Calculated properties

* TiWRuAl2 (I4mm), uniaxially strained by +1% along [100]: PBEsol atomic volume 14.6 Å³/atom
* NaH2AlCO5 (Imma), uniaxially strained by -1% along [001]: PET-OMat-S (machine-learned potential) atomic volume 10.1 Å³/atom [measured: unstrained NaH2AlCO5 (Imma): volume 9.84 Å³/atom (diffraction)]
* Ga2AlP2N (P3m1): MACE-MPA-0 (machine-learned potential) atomic volume 17.2 Å³/atom
* InBi (F-43m), (110) biaxial strain, ε = +1%: PBEsol atomic volume 38.0 Å³/atom [measured: unstrained InBi (P4/nmm): volume 29.88 Å³/atom (diffraction)]
* HfO2 (P42/nmc), -1.5% uniaxial strain along [001]: LDA atomic volume 10.5 Å³/atom [measured: unstrained HfO2 (P21/c): volume 11.53 Å³/atom (diffraction)]
* TaWS2Se2 (P3m1), 4 GPa: LDA atomic volume 17.7 Å³/atom
* TiTaAl6 (P4/mmm): PBEsol atomic volume 15.6 Å³/atom
* Ba2SrCaTi4O12 (I4/mmm), (110) biaxial strain, ε = -1%: r2SCAN+rVV10 atomic volume 12.0 Å³/atom
* ZnIn2PbO6 (P-6m2): PBE atomic volume 13.7 Å³/atom
* LiSr2Ge3 (Pnnm): PBEsol atomic volume 24.6 Å³/atom
* Mn3Al (I4/mmm), (001) biaxial strain, ε = -1%: optB86b-vdW atomic volume 12.0 Å³/atom
* Pb2HfSnO6 (P4mm), ordering with P4mm symmetry, 33% of pairs unlike: MACE-MPA-0 (machine-learned potential) atomic volume 14.4 Å³/atom
* Ta2NbC3 (P-3m1): rSCAN atomic volume 11.2 Å³/atom
* Hf3ZrC2N2 (Pm), uniaxially strained by +1% along [001]: PBEsol atomic volume 12.0 Å³/atom
* In2GaAs3 (P63mc), (0001) biaxial strain, ε = -0.5%: PET-MAD-S 1.6 (machine-learned potential) atomic volume 26.4 Å³/atom
* ordered Ge0.5Si0.5O2 (Cmmm): r²SCAN atomic volume 8.5 Å³/atom
* InGa5N6 (Cm), uniaxially strained by +1% along [001]: GFN1-xTB (tight binding) atomic volume 13.7 Å³/atom
* Nb4TiCN4 (R3m), at 7.5 GPa: PBE atomic volume 10.4 Å³/atom
* ordered Zr0.5Hf0.5Cu (Pmma), 16 GPa: PBE atomic volume 15.6 Å³/atom
* CaZnCd2F8 (Immm): PET-OMat-S (machine-learned potential) atomic volume 15.2 Å³/atom
* In5N2Sb3 (I-4m2): LDA atomic volume 25.3 Å³/atom
* CuAuAg6In4 (Cm): PBEsol atomic volume 17.9 Å³/atom
* SnGe (P-6m2): GFN1-xTB (tight binding) atomic volume 28.3 Å³/atom
* ordered Si0.5Ge0.5 (Pm), uniaxially strained by -0.8% along [010]: PBE atomic volume 21.9 Å³/atom